* rutile-type ZrO2 [P42/mnm, #136], +1% biaxial strain parallel to (001): DFT (PBEsol) atomic volume 12.9 Å^3/atom; vs lab value: unstrained ZrO2 (P21/c): volume 11.72 Å³/atom (diffraction)